BaRaCaSO<sub>6</sub> (space group F-43m) by DD-RSH-CAM → theoretical smallest direct gap 6.482 eV
Li<sub>2</sub>GaBO<sub>4</sub> (space group I-4) by PBEsol0 → theoretical smallest direct gap 7.397 eV
ordered Hg<sub>0.5</sub>Cd<sub>0.5</sub>Se (space group Pmc2<sub>1</sub>) by r2SCAN0 → theoretical smallest direct gap 1.515 eV
Sc<sub>2</sub>AlN<sub>3</sub> (space group Immm), under 2.5 GPa pressure by DFT-HSE06 → theoretical smallest direct gap 2.861 eV
InAl2BN4 (space group P-42m), +2% biaxial strain in the (001) plane by DFT-r2SCAN → theoretical smallest direct gap 2.305 eV
magnesium aluminum oxide spinel (space group Fd-3m), uniaxial strain ∥ [110]: -1% by HISS → theoretical smallest direct gap 8.392 eV
In<sub>2</sub>AlGaSe<sub>4</sub> (space group I-42m), with the lattice vectors of In<sub>2</sub>AlGaTe<sub>4</sub> by DFT-HSE06 → theoretical smallest direct gap 0.874 eV
TlVOBr3Cl (space group P1) by DD-PBE0+SOC → theoretical smallest direct gap 1.256 eV
MgCd3Zn2S6 (space group P3m1) by DFT-PBEsol → theoretical smallest direct gap 1.410 eV
CaGe<sub>3</sub>S<sub>4</sub> (space group Pm), (010) plane strained biaxially by +1.2% by DFT-HSE06 → theoretical smallest direct gap 1.141 eV
Na6S2Se (space group I4/mmm) by PBEsol+U → theoretical smallest direct gap 2.224 eV
AlBN2 (space group Pmn21), +1% biaxial strain in the (100) plane by DFT-r2SCAN → theoretical smallest direct gap 5.203 eV
AlSeCl<sub>7</sub> (space group P1), under 8 GPa pressure by r2SCAN0 → theoretical smallest direct gap 4.919 eV
Ba<sub>3</sub>InN<sub>3</sub> (space group P6<sub>3</sub>/m), with the lattice vectors of Ba<sub>3</sub>GaN<sub>3</sub> by DFT-HSE06 → theoretical smallest direct gap 1.251 eV
MgZnTe2 (space group P-4m2), +2.4% uniaxial strain along [001], other dimensions held by rSCAN → theoretical smallest direct gap 1.962 eV
Cu<sub>4</sub>TiTe<sub>4</sub> (space group I-42m), under 8 GPa pressure by DFT-HSE06 → theoretical smallest direct gap 1.884 eV
Li<sub>4</sub>OCl<sub>2</sub> (space group I4/mmm) by PBEsol+D3(BJ) → theoretical smallest direct gap 5.369 eV
SnBr4 (space group P-43m) by DFT (LDA) → theoretical smallest direct gap 2.335 eV
Li<sub>2</sub>YRhO<sub>4</sub> (space group P2/m) by DFT-HSE06 → theoretical smallest direct gap 3.076 eV
Be<sub>2</sub>Mg<sub>2</sub>Se<sub>3</sub>Te (space group R3m) by DFT-HSE06 → theoretical smallest direct gap 2.024 eV
NbCoSi (space group F-43m), +3% uniaxial strain along [111] by r2SCAN50 → theoretical smallest direct gap 3.682 eV
CsPbBr3 (space group I4/mcm), +1.6% biaxial strain in the (110) plane by SCAN+rVV10 → theoretical smallest direct gap 2.125 eV
Pb<sub>4</sub>Sn<sub>2</sub>SeTe<sub>5</sub> (space group P3m1) by DFT-r2SCAN → theoretical smallest direct gap 0.653 eV
ReK2RbO4 (space group #82), under biaxial strain of -1.6% in the (001) plane by DFT-HSE06 → theoretical smallest direct gap 3.450 eV, energy relative to the unstrained cell 2.097 meV/atom, mean in-plane stress, positive in tension -1.066 GPa
Zn<sub>2</sub>Ga<sub>3</sub>AlO<sub>8</sub> (space group R-3m), (0001) in-plane biaxial strain of +3%, no out-of-plane cell relaxation by PBEsol+D3(BJ) → theoretical smallest direct gap 2.408 eV
ordered Sc<sub>0.5</sub>Al<sub>0.5</sub>N (space group P4/nmm), under 4.5 GPa pressure by M08-HX → theoretical smallest direct gap 3.942 eV
C<sub>4</sub>O<sub>6</sub> (space group P2<sub>1</sub>/c), under 2 GPa pressure by DFT (LDA) → theoretical smallest direct gap 3.814 eV
Al<sub>2</sub>SbBi (space group I-42d) by DFT-PBEsol → theoretical smallest direct gap 0.540 eV
chalcopyrite AGS (space group I-42d), +1.5% [001] uniaxial strain, lateral dimensions fixed by DD-r2SCANH → theoretical smallest direct gap 2.568 eV [measured: unstrained AgGaS2 (I-42d): band gap 2.56 eV]
InAu<sub>2</sub>AsS<sub>4</sub> (space group P1) by DFT-PBEsol (remark: doubtful) → theoretical smallest direct gap 1.377 eV
SrZnP (space group C2/m) by DFT-HSE06 → theoretical smallest direct gap 1.343 eV
LiO (lithium peroxide) (space group P-6m2) by r2SCAN0 → theoretical smallest direct gap 5.840 eV [measured: LiO (P63/mmc): optical gap 3.0 eV (powder, 295 K, UV/Vis diffuse reflectance)]